Q: What does PBEsol give for YScAlN3 (C2/c)?
A: The mass density is 4.892 g/cm3, the average nearest-neighbor distance is 2.138 Å, the cell parameter a is 5.535 Å, the lattice constant b is 9.562 Å, the lattice parameter c is 5.545 Å and the lattice angle β of the conventional cell is 110.2 °.

Q: What does PBEsol give for wurtzite AlP (P63mc) (+2% uniaxial strain along [1-100])?
A: The frequency of the lowest Γ-point optical mode (negative values denote imaginary frequencies) is 98.66 cm⁻¹, the average ε∞ is 8.410 and the mean long-wavelength refractive index is 2.900.
As measured, unstrained AlP (F-43m) has a refractive index of 3.03 (near the band gap wavelength). As measured, unstrained AlP (sphalerite, F-43m) has an electronic permittivity of 7.5 (derived from refractive index measurements).

Task: estimate the LDA result for CdSnS2 (P4/nmm).
Answer: frequency of the lowest Γ-point optical mode (negative values denote imaginary frequencies) -46.57 cm⁻¹

Q: What does PBE give for yavapaiite-type BaGeP2O8 (-3% axial strain in the [100] direction) (remark: doubtful)?
A: The harmonic average of the effective mass of holes over crystal directions is 2.232 m0.

Q: What does r2SCAN give for Al3As2Sb (I-4m2) (+0.75% axial strain in the [001] direction)?
A: The calculated E_gap is 1.5 eV.

Task: estimate the PBEsol result for HfNbO4 (P-4m2) (+1% axial strain in the [001] direction).
Answer: electronic DOS in a window of about ±0.2 eV centered on the Fermi energy 0.651 states/eV per atom, energy difference ΔE with respect to the unstrained lattice 0.714 meV per atom and uniaxial tensile stress (negative in compression) 2.819 GPa

Q: What does HSE06 give for ordered Ba0.5Sr0.5ZnOS (Amm2)?
A: The calculated E_gap is 3.5 eV.

Task: estimate the LDA result for ordered InP0.25As0.25Sb0.5 (I-4).
Answer: frequency of the lowest Γ-point optical mode (negative values denote imaginary frequencies) 44.89 cm⁻¹

Task: estimate the PBEsol result for Co (Fm-3m).
Answer: single-crystal elastic constant C12 194.8 GPa, single-crystal elastic constant C44 164.1 GPa, maximum spin magnetic moment on a single atom 1.584 Bohr magnetons, polycrystalline Poisson's ratio ν (Hill average) 0.293, longitudinal sound velocity vl (polycrystalline) 6.461 km s⁻¹ and transverse elastic wave velocity in the polycrystal 3.497 km s⁻¹
Experiment gives it a C12 of 160 GPa (298 K), a C44 of 92 GPa (298 K) and a Poisson's ratio of 0.337 (β (fcc), 298 K). Experiment gives Co (P63/mmc) a longitudinal speed of sound of 5.88 km/s (293 K) and a transverse speed of sound of 3.1 km/s (293 K). Experiment gives Co (cubic close-packed (fcc), nanocrystalline, Fm-3m) an ordered moment of 1.8 μB (film, 21.6 nm, for Co, 300 K, SQUID magnetometry).

Task: estimate the WC result for FeMnCdPb (P4mm) (P = 1.5 GPa).
Answer: electronic DOS in a window of about ±0.2 eV centered on the Fermi energy 0.870 states/eV per atom, Fermi velocity averaged over the Fermi surface 2.690 10⁵ m/s, near-EF spin polarization -59.90 % and maximum spin magnetic moment on a single atom 3.515 Bohr magnetons

Task: estimate the PBEsol result for MgPdTe4 (P2_1/c) ((010) biaxial strain, ε = -1%).
Answer: electronic DOS in a window of about ±0.4 eV centered on the Fermi energy 0.454 states/eV per atom, energy difference ΔE with respect to the unstrained lattice 1.204 meV per atom and mean in-plane normal stress in the tension-positive convention -0.761 GPa

Task: estimate the PET-MAD-S 1.6 (machine-learned potential) result for Y4Sb2Te3 (P-43m) (remark: without LO-TO splitting).
Answer: highest optical phonon frequency at Γ 187 cm⁻¹

Q: What does PET-OMAD-S (machine-learned potential) give for B20 CoSi (P2_13)?
A: The bulk modulus B is 226 GPa.
Measurements on it find a bulk modulus of 207 GPa.

Task: estimate the PBE result for A15 Nb3Si.
Answer: mass density 7.625 g/cm3, average nearest-neighbor distance 2.632 Å, cell parameter a 5.112 Å and avg. NN distance at the Nb site (14 neighbors) 2.971 Å
As measured, it has a = 5.091 Å (X-ray diffraction). As measured, Nb3Si (hexagonal) has a density of 7.8 g/cm³.

Task: estimate the LDA result for cubic CaVO3 (Pm-3m) (at 6 GPa).
Answer: mean atomic volume 10 Å³ per atom

Task: estimate the PET-OMat-S (machine-learned potential) result for Hf3ZrO8 (C222).
Answer: frequency of the lowest Γ-point optical mode (negative values denote imaginary frequencies) 112.5 cm⁻¹

Task: estimate the PBE result for Zr3Si3N8 (R3).
Answer: electron effective mass m* 0.96 m0

Task: estimate the PBEsol result for SMoO6 (P4212) (remark: doubtful: the gap is so narrow that the bands may be inverted).
Answer: harmonic average of the effective mass of holes over crystal directions 0.435 m0

Task: estimate the B3LYP result for MgSiN2 (P3m1).
Answer: calculated E_gap 3.3 eV
Experiment gives MgSiN2 (Pna21) a band gap of 5.6 eV (X-ray emission and absorption).

Q: What does PBE give for corundum-type In2O3 ((0001) biaxial strain, ε = -1%)?
A: The calculated E_gap is 1.3 eV.
When unstrained In2O3 (corundum type, R-3c) is measured, the band gap is 3.0 eV (approximate).

Task: estimate the PBEsol result for Nb2CSi (R-3m).
Answer: mass density 6.752 g/cm3, average nearest-neighbor distance 2.311 Å, cell parameter a 3.137 Å, lattice parameter c 19.55 Å and avg. NN distance at the Nb site (3 neighbors) 2.163 Å

Task: estimate the PBE result for Al2O3 (Pbcn).
Answer: harmonic average of the effective mass of holes over crystal directions 1.028 m0

Q: What does LDA give for WN (P6_3/mmc)?
A: The electronic DOS in a window of about ±0.2 eV centered on the Fermi energy is 0.398 states/eV per atom and the Fermi velocity averaged over the Fermi surface is 8.022 10⁵ m/s.

Q: What does PBEsol give for NaBiS2 (Cccm)?
A: The mean atomic volume is 23 Å³ per atom.